DFT results

At the r2SCAN level, Ga2 Ir1 Sc1 (Cmcm, No. 63) (uniaxial [010] strain of -3%) shows a cell volume per atom of 16.6 A^3/atom.
At the MACE-MPA-0 (machine-learned potential) level, Mg2 N1 Sc6 (Fm-3m, No. 225) shows a cell volume per atom of 21.5 A^3/atom.
At the PET-OMat-S (machine-learned potential) level, Hg2SeTe (R3m) (+4.5% biaxial strain in the (11-20) plane) shows a cell volume per atom of 35.7 A^3/atom.
At the MACE-MPA-0 (machine-learned potential) level, Au1 Zn2 Zr1 (Fm-3m, No. 225) shows a cell volume per atom of 16.9 A^3/atom.
At the PET-OMat-S (machine-learned potential) level, Au1 In2 Ti1 (P4/mmm, No. 123) (uniaxial [001] strain of -1.2%) shows a cell volume per atom of 19.6 A^3/atom.
At the HISS level, AuTe2S (Cm) shows a cell volume per atom of 27.7 A^3/atom.
At the HSE06 level, Fr2AuCl5 (P4/mmm) (remark: doubtful: it relaxed to a cell whose proportions differ from the given one's by over 8%) shows a cell volume per atom of 38.3 A^3/atom.
According to PBEsol, Ga4AlN4As (R3m) has a cell volume per atom of 12.9 A^3/atom.
According to HSE06, S1 Sc2 (P-3m1, No. 164) (uniaxial [1-100] strain of +2.4%) has a cell volume per atom of 20.9 A^3/atom.
At the HSE06 level, K2 Na2 O4 Pb1 (C2/m, No. 12) shows a cell volume per atom of 16.9 A^3/atom.
At the r2SCAN level, Cd2 Ge1 Te4 (I-4, No. 82) shows a cell volume per atom of 33.8 A^3/atom.
At the mBEEF level, vacancy-ordered double perovskite Cs2TeCl6 (Fm-3m) shows a cell volume per atom of 34.3 A^3/atom. When it is measured, the volume is 31.69 Å³/atom (diffraction).
At the SevenNet-0 (machine-learned potential) level, Ag2 Cu1 O4 Sb1 (P1, No. 1) shows a cell volume per atom of 15.4 A^3/atom.
At the SOGGA level, C1 Ca2 Cu1 Ir1 (P4/mmm, No. 123) shows a cell volume per atom of 19.0 A^3/atom.
At the rVV10 level, Bi1 S2 Sb3 Te4 (Pm, No. 6) shows a cell volume per atom of 31.5 A^3/atom.
According to r2SCAN, Cd3 S1 Te4 Zn2 (Imm2, No. 44) has a cell volume per atom of 30.4 A^3/atom.